DFT results

NaFeAs (P4/nmm), -3% biaxial strain in the (001) plane / r2SCAN / total magnetic moment per atom 0.0 μ_B/atom
Pb2SeTe (R-3m), -1% biaxial strain in the (0001) plane / revPBE / calculated min. direct gap 0.532 eV [experiment: unstrained PbSe0.5Te0.5 (alloy, Fm-3m): band gap 0.3 eV (300 K, optical gap)]
bismuth tellurochloride (P6₃mc, #186), -1% isotropic strain within the (0001) plane / GW (G0W0 from LDA) / calculated energy band gap 1.9 eV [experiment: BiTeCl (P63mc): band gap 0.77 eV (an absorption edge that doping may raise slightly, at 5 K, by infrared transmission, on thin flakes)]
pyrite-type zinc diselenide / PBE+D3(BJ) / Hill shear modulus 31.56 GPa / polycrystalline Young's modulus (Hill) 81.90 GPa / second-order elastic constant C11 97.44 GPa / second-order elastic constant C12 52.51 GPa / second-order elastic constant C44 39.62 GPa
InAlPAs (P3m1, #156) / PBE (remark: without LO-TO splitting) / top zone-centre optical mode 362 cm⁻¹
Sr2PbZrO6 (P4/mmm) / SevenNet-0 (machine-learned potential) (remark: without LO-TO splitting) / top zone-centre optical mode 725 cm⁻¹
PbGeP₂ (P3m1, #156), -3.6% isotropic strain within the (0001) plane / PBE0 (remark: doubtful: the step to a band edge, which was taken from another method's bands, may not hold here) / calculated min. direct gap 2.046 eV
magnesium oxide, P = 20 GPa / GW (G0W0 from PBE) / calculated energy band gap 8.4 eV [experiment: MgO (Fm-3m) at ambient pressure: band gap 7.7 eV (approximate)]
B2 GdRh, P = 4 GPa / MACE-MPA-0 (machine-learned potential) / volume per atom 20 Å^3/atom [experiment: GdRh (Pm-3m) at ambient pressure: volume 20.27 Å³/atom (diffraction)]
selenium (P3₁21, #152), P = 4 GPa / PBE (remark: doubtful: the gap is so narrow that the bands may be crossed or inverted) / calculated min. direct gap 0.115 eV [experiment: Se (β, P21/c) at ambient pressure: band gap 1.74 eV]
Ag2Cu2Al (R3m), +2.4% uniaxial strain along [0001] / PBE / E(ε) − E(0) 3.094 meV per atom / uniaxial stress σ (positive in tension) 2.730 GPa
zinc selenide / rSCAN / E_form -0.8 eV atom⁻¹ [experiment: formation enthalpy -157.8 kJ/mol (α, 298.15 K, second-law evaluation, uncertainty 13, torsion-effusion vapour pressure)]
Fe₂SeTe (P4mm, #99), -2.4% isotropic strain within the (001) plane / rev-vdW-DF2 / mean density of states in a window of roughly ±0.2 eV centred on E_F 0.703 states/eV per atom / ⟨v_F⟩ 2.752 10⁵ m/s / degree of spin polarisation around E_F 3.00 % / maximum spin magnetic moment on a single atom 1.799 μ_B / E(ε) − E(0) 12.01 meV per atom / mean in-plane stress σ_∥ (positive = tensile) -4.298 GPa
Ni4GeSi3 (Pm), +1.5% uniaxial strain along [001], other dimensions held / LDA / mean density of states in a window of roughly ±0.2 eV centred on E_F 0.281 states/eV per atom / E(ε) − E(0) 2.035 meV per atom / uniaxial stress σ (positive in tension) 3.541 GPa
silver chromium diselenide (R3m, #160), spins antiparallel between neighbouring (0001) planes / PBEsol / density 6.524 g/cm^3 / average nearest-neighbour interatomic distance 2.505 angstrom
Nb₄S₃Se₅ (P3m1, #156), (0001) biaxial strain, ε_∥ = +3%, ε_⊥ = 0 / PBE+D3(BJ) / calculated energy band gap 0.0 eV
PtNiCu₂Al₄ (Pmmm, #47), (001) biaxial strain, ε_∥ = -3%, ε_⊥ = 0 / PET-OMat-S (machine-learned potential) / E(ε) − E(0) 24.00 meV per atom / mean in-plane stress σ_∥ (positive = tensile) -10.37 GPa
MoWO₆ (P4mm, #99), (001) biaxial strain, ε_∥ = +2.25%, ε_⊥ = 0 / PET-MAD-S 1.6 (machine-learned potential) / E(ε) − E(0) 18.93 meV per atom / mean in-plane stress σ_∥ (positive = tensile) 9.296 GPa
InBP₂ (C2/m, #12) / PBE / volume per atom 17 Å^3/atom
BaAg₂SnS₄ (I222, #23), +1% isotropic strain within the (001) plane / r2SCAN / harmonic mean of the directional hole effective masses 0.470 m₀
bismuth oxyiodide (Pnma, #62) / CHGNet 0.3.0+D3(BJ) (machine-learned potential) / volume per atom 24 Å^3/atom [experiment: BiOI (P4/nmm): volume 24.16 Å³/atom (diffraction)]
NbW₂Mo (C2/m, #12), ordered, space group C2/m, 44% unlike pairs / SCAN / calculated energy band gap 0.0 eV
Li₂GaAl₃ (Pmmm, #47) / PBE / mean density of states in a window of roughly ±0.2 eV centred on E_F 0.369 states/eV per atom
PrHg₂ (P6/mmm, #191) / PBE (remark: not the ground state) / volume per atom 26 Å^3/atom